Computed values

When triclinic MgCdZnSe3 [P1] is calculated with GGA-PBEsol, the mean atomic volume is 25.4 Å3/atom.

We ran GGA-PBEsol on Au2CrInO4 [C2/m] (remark: not the ground state) and found that its mean atomic volume is 13.1 Å3/atom.

When rhombohedral Mg7Se2Te5 [R3m] is calculated with PET-OMAD-S (machine-learned potential), the mean atomic volume is 31.2 Å3/atom.

When rhombohedral CuAuSn [R-3m] is calculated with HSE, the mean atomic volume is 19.3 Å3/atom.

When D022-TiGa3 [I4/mmm] is calculated with LDA, the mean atomic volume is 14.7 Å3/atom. Experimentally, TiGa3 (I4/mmm) has a volume of 15.75 Å³/atom (diffraction).

We ran r²SCAN on BaPt [P63/mmc] and found that its mean atomic volume is 30.5 Å3/atom. Experiment gives it a volume of 30.01 Å³/atom (293 K, diffraction).

When TaAu5 [C2/m] (at 3 GPa) is calculated with LDA, the mean atomic volume is 16.5 Å3/atom.

When monoclinic InZr2N3 [C2/m] is calculated with HISS, the mean atomic volume is 12.0 Å3/atom.